Within RPBE, cubic CsSnCl3 [Pm-3m] is found to have an elastic constant C44 of 6.54 GPa, a Poisson's ratio (Hill average) of 0.293, a longitudinal speed of sound in a polycrystal of 3.184 km/s, a transverse speed of sound in a polycrystal of 1.723 km/s and an elastic Debye temperature of 170.4 K.
Within r2SCAN+rVV10, triclinic ordered Hf$_{0.75}$Zr$_{0.25}$O$_{2}$ [P-1, No. 2] is found to have a volume of 11.0 Å³/atom.
Sc3Tl [Pm-3m] was studied in SevenNet-l3i5 (machine-learned potential), where its volume equals 23.2 Å³/atom.
Within TPSS, orthorhombic hafnium tungsten oxide HfWO$_{5}$ [Pmn2$_{1}$, No. 31] (at 8 GPa) (remark: doubtful) is found to have a hole mass (harmonic mean over directions) of 3.100 m_e.
rutile WO2 [P42/mnm] was studied in PBEsol, where its elastic constant C33 equals 543.9 GPa, its elastic constant C44 equals 156.0 GPa and its Poisson's ratio (Hill average) equals 0.284.
monoclinic Si$_{2}$GeO$_{6}$ [C2, No. 5] (+0.75% equibiaxial strain in (001)) was studied in HSE06@PBE, where its calculated smallest direct gap equals 6.629 eV.
Within optB88-vdW, Ge8SSe7 [Cm] (+2.4% biaxial strain in the (001) plane) is found to have a calculated band gap of 0.97 eV.
Within PBEsol, RhAl [P3m1] (on the lattice of RhCo) is found to have a resistivity times mean free path, ρλ (in the basal plane) of 5.411 10⁻¹⁶ Ω m² and a resistivity times mean free path, ρλ (along c) of 14.47 10⁻¹⁶ Ω m².
Within PET-OMAD-S (machine-learned potential), orthorhombic ordered Au$_{3}$Sn$_{0.5}$Ge$_{0.5}$ [Pmm2, No. 25] is found to have a lowest optical phonon at the zone centre (negative if imaginary) of 39.93 cm⁻¹.
Experimentally, Au (Fm-3m) has a longitudinal speed of sound of 3.24 km/s (polycrystal, 295 K), a transverse speed of sound of 1.2 km/s (polycrystal, 295 K) and a Debye temperature of 175 K (from electrical resistivity). Au [Fm-3m] was studied in CHGNet 0.3.0 (machine-learned potential), where its longitudinal speed of sound in a polycrystal equals 2.555 km/s, its transverse speed of sound in a polycrystal equals 0.654 km/s and its elastic Debye temperature equals 84.64 K.
Within MACE-MPA-0 (machine-learned potential), tetragonal RuCu intermetallic [P4/mmm, No. 123] is found to have a formation energy of 0.38 eV/atom.
Within WC, a sheet of CaSnSe2Te is found to have a density of states within about 0.2 eV of the Fermi level of 0.829 states/eV per atom.
As measured, FePt (P4/mmm) has a net moment of 1.7 μB/atom. Within PBEsol, rhombohedral iron platinum [R-3m, No. 166] (AFM stacking of FM (0001) layers) is found to have a magnetic moment of 0.00 μB/atom.
trigonal ordered Ga$_{0.5}$Al$_{0.5}$As [P3m1, No. 156] (P3m1 configuration, 50% heteroatomic pairs) was studied in GFN1-xTB (tight binding), where its volume equals 22.8 Å³/atom.
Within optB86b-vdW, Ca2Ti2MnO8 [C2/m] is found to have a largest spin moment on one atom of 2.677 μB.
Within PBE, trigonal Ti$_{2}$Si$_{3}$C$_{5}$ [P3m1, No. 156] (at 2 GPa) is found to have a hole mass (harmonic mean over directions) of 1.782 m_e.
Within RPBE, monoclinic scandium indium nitride Sc$_{5}$InN$_{6}$ [C2/m, No. 12] is found to have an electron effective mass of 0.27 m_e.
In the lab, C (Fd-3m) shows a volume of 5.67 Å³/atom (diffraction). rhombohedral carbon [R-3m, No. 166] was studied in LDA, where its volume equals 8.8 Å³/atom.
trigonal AuCuSn$_{2}$ intermetallic [P-31m, No. 162] (ε_[1-100] = +2.4%, uniaxial) was studied in PBEsol, where its density of states within about 0.4 eV of the Fermi level equals 0.344 states/eV per atom, its energy relative to the unstrained cell equals 2.112 meV/atom and its uniaxial stress, positive in tension equals 1.313 GPa.
cubic HfPt$_{5}$ intermetallic [F-43m, No. 216] (at 10 GPa) was studied in PET-OMat-S (machine-learned potential), where its volume equals 16.2 Å³/atom.
trigonal scandium aluminum nitride Sc$_{2}$AlN$_{3}$ [P-3m1, No. 164] (ε_[1-100] = +1%, uniaxial) was studied in MACE-MPA-0 (machine-learned potential), where its energy relative to the unstrained cell equals 1.116 meV/atom and its uniaxial stress, positive in tension equals 3.383 GPa.
Within LDA, cubic ordered Ba$_{0.5}$Sr$_{0.5}$HfO$_{3}$ [Fm-3m, No. 225] is found to have a Poisson's ratio (Hill average) of 0.249, a longitudinal speed of sound in a polycrystal of 6.428 km/s, a transverse speed of sound in a polycrystal of 3.716 km/s and an elastic Debye temperature of 512.8 K.
Within AM05, orthorhombic ordered W$_{0.5}$Mo$_{0.5}$N [Pmm2, No. 25] is found to have a volume of 10.0 Å³/atom.
Within PET-OMat-S (machine-learned potential), trigonal Bi$_{2}$SbS$_{3}$ [P-3m1, No. 164] is found to have an elastic constant C11 of 102.5 GPa, an elastic constant C12 of 84.56 GPa, an elastic constant C13 of 47.31 GPa, an elastic constant C33 of 54.25 GPa and an elastic constant C44 of 24.76 GPa.